Simulation summary

CdHg3SSeTe2 [Cm, monoclinic]; r²SCAN0+SOC; theoretical band gap E_g: 0.97 eV
moncheite (PtTe2), [1-100], [11-20] shear strain component = +1.5%; r²SCAN+SOC; theoretical band gap E_g: 0.00 eV [observed: PtTe2 (1T monolayer, P-3m1): band gap = 0.51 eV (monolayer, film, scanning tunneling spectroscopy)]
Ba2Sr2SSe3 [Pmmm]; PET-MAD-S 1.6 (machine-learned potential); average volume per atom: 33.0 Å³/atom
Sc6BiAs2Se3 [C2/m]; DFT (r2SCAN); lowest zone-centre optic mode frequency (negative when imaginary): 65.06 1/cm